Simulation summary

Task: estimate the DFT-r2SCAN result for HfMo$_{2}$O$_{6}$ in P4$_{2}$/mnm.
Answer: maximum on-site magnetic moment 1.13 Bohr magnetons, μ$_{0M}$ 0.44 T, magnitude of the spin polarization at the Fermi level 100 % and E(lowest non-FM order) − E(FM) 27 meV per magnetic atom

Task: estimate the r2SCAN+rVV10 result for Ni$_{2}$Bi in Pmma.
Answer: theoretical density 9.39 g/cm3, E$_{compound}$ − E$_{competing}$ phases 55 meV/atom, cohesive energy of the solid 4.07 eV/atom and DOS at E$_{F}$ 0.84 per eV per atom

Q: What does r2SCAN+U give for ZnCrF$_{4}$ in Cmmm (remark: the magnetic order is undecided)?
A: The maximum on-site magnetic moment is 3.15 Bohr magnetons, the μ$_{0M}$ is 0.64 T and the E(lowest non-FM order) − E(FM) is 0.0 meV per magnetic atom.

Task: estimate the DFT-r2SCAN result for Al2MoO6 in I41/amd.
Answer: theoretical density 4.16 g/cm3, E$_{compound}$ − E$_{competing}$ phases 112 meV/atom and cohesive energy of the solid 5.98 eV/atom

Q: What does r2SCAN+rVV10 give for Cu2MnHfS4 in Pm?
A: The computed E$_{g}$ is 0.76 eV.

Task: estimate the DFT-r2SCAN result for calcium carbonate in C2/c.
Answer: volume 11.1 Å³/atom
Experiment gives it a volume of 12.03 Å³/atom (diffraction).

Q: What does r2SCAN+U give for NiGaF$_{5}$ in C2?
A: The ΔH$_{f}$ is -2.64 eV/atom.

Task: estimate the r2SCAN+U result for Mn$_{2}$HfF$_{12}$ in R$\bar{3}$.
Answer: bulk modulus 9 GPa

Task: estimate the DFT-r2SCAN result for Nb$_{4}$GaC$_{3}$ in P6$_{3}$/mmc.
Answer: shear modulus of elasticity 150 GPa and elastic modulus (E) 370 GPa

Task: estimate the DFT-r2SCAN result for Tl$_{2}$MoSe$_{4}$ in I$\bar{4}$2m.
Answer: computed minimum direct band gap 1.57 eV

Q: What does DFT-r2SCAN give for Y$_{5}$B in I4/m?
A: The theoretical density is 4.13 g/cm3, the E$_{compound}$ − E$_{competing}$ phases is 155 meV/atom, the cohesive energy of the solid is 4.47 eV/atom and the DOS at E$_{F}$ is 0.81 per eV per atom.

Task: estimate the r2SCAN+rVV10 result for MgHg$_{2}$CoTe$_{4}$ in I$\bar{4}$2m.
Answer: shear modulus of elasticity 14 GPa and elastic modulus (E) 39 GPa